Simulation summary

Ti-Mo-Au compound Ti₂MoAu in P4/mmm, #123; r²SCAN; calculated density 9.94 g/cm³; decomposition energy (negative if stable) -34 meV atom⁻¹; cohesive energy E_c 4.98 eV per atom; DOS at E_F 0.79 per eV per atom
Zn2PN3 in Cmc21, temperature: 300, grain: 20, mass of: P, mass: 65.4; Boltzmann equation in r2SCAN, with P's mass set to 65.4; wave-like tunneling fraction of the lattice thermal conductivity at 300 K from the Boltzmann transport equation in r2SCAN with the mass of one element altered 1.00 %; 4-phonon to total scattering rate ratio τ_4ph⁻¹/τ_tot⁻¹ for heat-carrying modes with one element's mass rescaled (phonon BTE, r2SCAN, 300 K) 4.0 %; mean free path Λ_50 at which the normalized cumulative κ_lat reaches 0.5 (r²SCAN BTE, one element's mass modified, T = 300 K) 302.8 nm; κ_ph,a (300 K, r2SCAN BTE, modified mass for one atomic species) 29.84 W/(m·K); b-axis lattice thermal conductivity at 300 K (BTE, r2SCAN) with the atomic mass of one element changed 28.24 W/(m·K); phonon thermal conductivity in the c direction at 300 K from the BTE with r2SCAN force constants and one element assigned a different mass 34.00 W/(m·K)
θ-tantalum(III) nitride; r²SCAN; formation energy -1.34 eV per atom [observed: TaN (phase not stated): formation enthalpy -243.3 kJ/mol, or -1.261 eV/atom (298 K)]
hexagonal molybdenum monophosphide; G0W0 from r2SCAN; G0W0 quasiparticle lifetime of electrons 2 eV above the Fermi level 9.3 fs; single-shot GW inelastic MFP of excited electrons at 2 eV 3.5 nm; single-shot GW inelastic MFP of excited electrons at 5 eV 1.3 nm; τ_h at 2 eV (G₀W₀) 9.2 fs; hot-hole inelastic mean free path λ_h at 2 eV from one-shot GW 2.9 nm
calcium ruthenium germanide (CaRuGe) in P4/nmm, #129; linear response in r2SCAN; λ_e-ph 0.21
olivine-type Mg₂Se₄Sn; Boltzmann equation in r2SCAN+rVV10; proportion of κ_L due to wave-like phonon tunnelling at 300 K (Boltzmann equation, r2SCAN) 9.73 %; max/min LTC anisotropy at 300 K (DFT-r2SCAN + BTE) 1.90; lattice contribution to the thermal conductivity along the least conducting axis at 300 K, calculated by solving the BTE with the r²SCAN functional 1.46 W/(m·K); average phonon linewidth-to-frequency ratio at 300 K from the Boltzmann transport equation with r2SCAN 2.95 %; κ_l,avg (300 K, phonon BTE, r2SCAN) 2.17 W/(m·K); direction-averaged lattice thermal conductivity κ_L for 20 nm grains at 300 K from dispersion-corrected r2SCAN 0.954 W/(m·K)
silver cadmium gallium telluride (AgCdGaTe₃) in Cm, #8, temperature: 300; Boltzmann equation in PET-MAD, on a structure that the potential relaxed and DFT didn't; fractional contribution of the wave-like channel to κ_ph at T = 300 K from the BTE using a machine-learning potential (MLP) 2.85 %; four-phonon scattering fraction for heat-carrying phonons at 300 K (BTE, MLIP) 19.7 %; thermal-conductivity-weighted median phonon mean free path at 300 K from the BTE with a machine-learning interatomic potential 94.2 nm; κ_lat (a axis, 300 K, MLIP-BTE) 2.23 W/(m·K); lattice contribution to the thermal conductivity along b at 300 K (Boltzmann transport, ML interatomic potential) 2.62 W/(m·K); lattice thermal conductivity along [001] at 300 K obtained by solving the BTE with MLIP force constants 2.32 W/(m·K)
GaVO4 in Cmcm, temperature: 300, mass of: Ga, mass: 52.0; Boltzmann equation in r2SCAN+U, with Ga's mass set to 52; relative coherence contribution to the lattice thermal conductivity at 300 K (BTE, r2SCAN+U, mass of one element modified) 2.74 %; 4ph share of the total scattering rate of heat-carrying phonons at 300 K (r2SCAN+U phonon BTE, mass substitution on one element) 3.6 %; κ-weighted median phonon MFP at 300 K with mass substitution on one element (Boltzmann transport, r2SCAN with Hubbard U) 46.4 nm; a-axis phonon thermal conductivity κ_ph at T = 300 K (Boltzmann transport, r2SCAN with Hubbard U, one element's mass artificially changed) 16.47 W/(m·K); lattice thermal conductivity along the b axis at 300 K (BTE, r2SCAN+U) with the atomic mass of one element modified 12.58 W/(m·K); κ_L along c at 300 K (r2SCAN+U BTE, modified mass for one element) 11.73 W/(m·K)
Ca₂GeO₄ (dicalcium germanate) in Pnma, #62; r2SCANh; formation energy -2.81 eV per atom
platinum selenide (PtSe) in P4₂/mmc, #131; r²SCAN; κ_lat along the a axis at 300 K from the phonon Boltzmann equation in r2SCAN 39.62 W/(m·K); κ_lat,b (300 K, BTE, r2SCAN) 39.62 W/(m·K); lattice contribution to the c-axis thermal conductivity at 300 K from Boltzmann transport theory at the r2SCAN level 34.49 W/(m·K); mean free path above which phonons carry half of the heat at 300 K (Boltzmann transport, r²SCAN) 180.0 nm; isotopically pure average lattice thermal conductivity at 300 K (r2SCAN, BTE) 38.91 W/(m·K); four-phonon contribution to the total scattering rate of heat-carrying phonons at 300 K (BTE, r2SCAN) 8.8 %
BMgO₃Rb in P2₁3, #198; HSE; magnetic moment per atom 0.00 μ_B/atom
Y2Ir3Si in R-3m; r²SCAN; plasma energy ħω_p (r2SCAN) 4.44 eV; line resistivity at 8 nm linewidth and 300 K (square cross-section, r2SCAN) 30.3 μΩ·cm; phonon-limited resistivity at 77 K from the Ziman formula (r2SCAN) 6.12 μΩ·cm; electron transport lifetime τ_tr at 300 K (Drude model, r2SCAN) 7.2 fs; phonon-limited (1/ρ)(dρ/dT) at T = 300 K from r2SCAN 0.356 % per K; maximum-to-minimum directional resistivity ratio from the r²SCAN functional 1.99
PtTe2 in P-3m1; r2SCAN+rVV10; B_0 57 GPa
GeSc₂Te₄ in P2/m, #10; r2SCAN+rVV10; formation energy -0.99 eV per atom
chalcopyrite As₂MgSn; AMSET without the carriers' screening of phonons (r2SCAN's bands fitted to HSE06's, with spin-orbit coupling); relative contribution of polar optical phonons to hole scattering in the pure crystal at 900 K 87 %; ratio of the maximum p-type power factor along the best axis to the worst-axis power factor at the same carrier concentration (AMSET, 900 K) 1.0; maximum p-type power factor along the best axis at 900 K from AMSET 30.3 μW/(cm K²); AMSET electrical conductivity at 900 K for a hole concentration of 10¹⁹ cm⁻³ 35 S/cm; AMSET-calculated mobility at 900 K for a hole concentration of 10¹⁹ cm⁻³ 22 cm2/V·s
Rb-Au-Cd compound RbAu₃Cd₅ in Cmcm, #63, (130) facet; r²SCAN; surface energy σ 0.53 J/m^2
CaTa₂O₆ (calcium metatantalate) in Pbcn, #60; HSE; formation energy -3.10 eV per atom
SeSi₂ in Pmmn, #59; HSE; calculated band gap 0.20 eV
copper tungsten telluride (Cu₂WTe₄) in I4̄2m, #121; r2SCAN+rVV10; volume per atom 27.8 Å³/atom
Tc-Fe compound Tc₃Fe₁₃ in Amm2, #38; r2SCAN+DMFT at 600 K with a fixed double counting, paramagnetic, with an assumed rate for phonons; DMFT-calculated specific electrical resistance at 600 K 61 μΩ·cm; S (DMFT, 600 K) 2.1 μV K⁻¹
B2 HfRu in Pm-3m; r²SCAN; shear modulus μ 109 GPa; Young's modulus (Y) 278 GPa
magnesium niobium oxide (Mg₂Nb₂O₇) in C2/m, #12; HSE; calculated band gap 4.98 eV
chalcopyrite silver aluminum ditelluride; DD-r2SCANH with spin-orbit coupling; calculated band gap 2.22 eV [observed: band gap 2.35 eV (chalcopyrite)]
SrP2O6 in P21/c; r²SCAN; shear modulus μ 27 GPa; Young's modulus (Y) 68 GPa
rhombohedral lanthanum aluminium oxide; r²SCAN; κ_lat along the a axis at 300 K from the phonon Boltzmann equation in r2SCAN 9.01 W/(m·K); κ_lat,b (300 K, BTE, r2SCAN) 9.01 W/(m·K); lattice contribution to the c-axis thermal conductivity at 300 K from Boltzmann transport theory at the r2SCAN level 11.26 W/(m·K); mean free path above which phonons carry half of the heat at 300 K (Boltzmann transport, r²SCAN) 4.1 nm; isotopically pure average lattice thermal conductivity at 300 K (r2SCAN, BTE) 9.77 W/(m·K); four-phonon contribution to the total scattering rate of heat-carrying phonons at 300 K (BTE, r2SCAN) 11.0 % [observed: thermal conductivity 0.32 W/(cm K) (single crystal, substrate at superconducting YBCO bolometer operating temperature)]
cubic calcium titanium trioxide; r²SCAN; formation energy -3.38 eV per atom [observed: CaTiO3 (Pnma): formation enthalpy -1660.6 kJ/mol (298 K)]
LuYO2(O2) in Cm; HSE; a-axis lattice thermal conductivity at 300 K (BTE, HSE06) 16.32 W/(m·K); κ_ph,b (300 K, HSE06 BTE) 15.76 W/(m·K); κ_L,c (300 K, BTE, HSE06) 11.69 W/(m·K); phonon mean-free-path at a normalised accumulated thermal conductivity of 0.5 at 300 K (Peierls–Boltzmann equation, HSE06) 53.5 nm; directionally averaged lattice thermal conductivity κ_L of the isotopically pure crystal at 300 K from the HSE06 phonon BTE 14.60 W/(m·K); τ_4ph⁻¹/τ_tot⁻¹ for heat-carrying phonons at T = 300 K (HSE06, Boltzmann equation) 2.9 %
barium cobalt oxide (Ba₃CoO₅) in I4/mcm, #140; r²SCAN; calculated density 5.92 g/cm³; decomposition energy (negative if stable) -12 meV atom⁻¹; cohesive energy E_c 5.17 eV per atom
fergusonite lanthanum orthoniobate; HSEsol; calculated min. direct gap 5.40 eV; calculated E_g (with SOC) 5.18 eV; calculated density 6.10 g/cm³; decomposition energy (negative if stable) -79 meV atom⁻¹ [observed: band gap 4.35 eV (monoclinic fergusonite, powder, UV-vis diffuse reflectance), optical gap 4.35 eV (from a fit that allows for excitons, at an unstated temperature, by diffuse reflectance, on a powder), density 5.906 g/cm³ (monoclinic, powder, X-ray density, XRD unit cell)]
Hf-Au compound HfAu in P4/mmm, #123; r²SCAN; magnetic moment per atom 0.00 μ_B/atom
ruthenium silicide (Ru₅Si₃) in Pbam, #55; r²SCAN; shear modulus μ 123 GPa; Young's modulus (Y) 319 GPa
rhombohedral tetraaluminium tricarbide in R3̄m, #166; r²SCAN; volume per atom 11.4 Å³/atom [observed: volume 11.42 Å³/atom (diffraction)]